With DFT-PBEsol, we obtain for WSe<sub>3</sub> (P4/nmm) a ΔE relative to P4/ncc of 283.1 meV atom⁻¹. Measurements on PbLi3 (Fm-3m) find a density of 5.06 g/cm³ (β-Li3Bi type, X-ray density, X-ray diffraction) and a = 6.687 Å (295 K, X-ray diffraction). With DFT-PBE, we obtain for PbLi<sub>3</sub> (Fm-3m) a calculated density of 5.037 g cm⁻³, a mean distance to the closest neighbouring atom of 2.901 angstrom, a lattice parameter a of 6.700 angstrom and a ⟨d<sub>NN</sub>⟩ (Pb site, 8-fold coordination) of 2.901 angstrom. When NaNO2 (Imm2) is measured, the volume is 13.00 Å³/atom (30 K, diffraction). With MACE-MPA-0+D3(BJ) (machine-learned potential), we obtain for ferroelectric NaNO<sub>2</sub> an atomic volume of 13 Å^3/atom. With DFT-PBE, we obtain for FeTiO<sub>3</sub> (R3c) (+1.6% strain applied along the [0001] axis) a magnetic moment per atom of 0.0 μ_B/atom. With DFT-PBEsol, we obtain for BO2N (Pmm2) (on the lattice of BC2N) a mean distance to the closest neighbouring atom of 1.415 angstrom and a ⟨d<sub>NN</sub>⟩ (O site, 4-fold coordination) of 1.721 angstrom. Calculations on Cd<sub>2</sub>Au<sub>3</sub> (C2/m) (-1% strain applied along the [010] axis) with DFT-PBEsol yield an atomic volume of 18 Å^3/atom. Calculations on ZnCdTe<sub>2</sub> (P-4m2) with r2SCAN+D3(BJ)-ATM yield a lowest zone-center optical phonon frequency (negative if imaginary) of 43.67 1/cm. With DFT-PBEsol, we obtain for SrPbZr2O6 (I-42m) (on the lattice of SrPbTi2O6) a mean distance to the closest neighbouring atom of 2.077 angstrom and a ⟨d<sub>NN</sub>⟩ (Zr site, 6-fold coordination) of 1.998 angstrom. With DFT-PBE, we obtain for ordered Ba0.5Ca0.5SnO3 (Fm-3m) an atomic volume of 14 Å^3/atom. Calculations on SnHfS<sub>2</sub>Se<sub>2</sub> (P2/m) ((100)-plane biaxial strain: +3%, cell clamped out of plane) with PBE+D3(BJ) yield a lowest zone-center optical phonon frequency (negative if imaginary) of 38.28 1/cm. Calculations on Sn<sub>2</sub>SiGeO<sub>8</sub> (Pmmm) (+0.5% strain applied along the [100] axis) with DFT (r2SCAN) yield an orientationally averaged effective hole mass (harmonic average) of 1.731 m_0, a strain energy per atom of 0.256 meV atom⁻¹ and a uniaxial stress (+ tensile, − compressive) of 1.828 GPa. With SevenNet-0 (machine-learned potential), we obtain for Ta<sub>2</sub>ScLuO<sub>8</sub> (P2) a formation enthalpy of -3.3 eV atom⁻¹. With rev-vdW-DF2, we obtain for FeCaCO<sub>2</sub> (P4/mmm) an atomic volume of 11 Å^3/atom. In experiments on unstrained MnCaSi (P4/nmm), the ordered moment is 3.27 μB (powder, for Mn, neutron diffraction). With DFT (r2SCAN), we obtain for MnCaSi (P4/nmm) (+0.75% strain applied along the [001] axis) a density of states within about 0.2 eV of the Fermi energy of 0.644 states/eV per atom, a spin polarization ratio near the Fermi energy of -43.99 % and a maximum atom-resolved spin moment of 2.613 μ_B. With DFT (LDA), we obtain for Ge2YGaTe5 (R3m) a density of states within about 0.2 eV of the Fermi energy of 0.359 states/eV per atom. Experiment gives MoB2 (P6/mmm) a volume of 8.14 Å³/atom (diffraction). Calculations on α-MoB<sub>2</sub> (P6/mmm) with MACE-MPA-0 (machine-learned potential) yield an atomic volume of 9 Å^3/atom. Calculations on B2 CoFe (Pm-3m) with r2SCAN+rVV10 (remark: doubtful: it includes the strain energy of another functional's geometry) yield a ΔE relative to Cmmm of -160.2 meV atom⁻¹. With DFT-PBEsol, we obtain for ZrTiO4 (P-4m2) (remark: doubtful) a conduction-band effective mass of 1.05 m_0. Measurements on PbCsBr3 (Pnma) find a volume of 39.66 Å³/atom (293 K, diffraction). Calculations on PbCsBr<sub>3</sub> (I4/mcm) with DFT (LDA) yield an atomic volume of 37 Å^3/atom. With vdW-DF2, we obtain for FeCrI<sub>4</sub> (Cm) an atomic volume of 36 Å^3/atom. Calculations on VBiSe<sub>4</sub> (P2<sub>1</sub>/m) (P21 before optimization) with DFT-PBEsol (remark: doubtful) yield an orientationally averaged effective hole mass (harmonic average) of 0.643 m_0. Calculations on an atomically thin sheet of AgBr with vdW-DF yield a mean 2D Young's modulus of 4.41 N/m. Calculations on Cu<sub>2</sub>CsBr<sub>3</sub> (Cmcm) ((001) in-plane biaxial strain of -2.4%) with DFT-PBE (remark: without LO-TO splitting) yield a highest optical phonon frequency at Γ of 199 1/cm. With rev-vdW-DF2, we obtain for MgGe<sub>2</sub>SnTe<sub>5</sub> (P3m1) (-1% strain applied along the [0001] axis) an atomic volume of 28 Å^3/atom.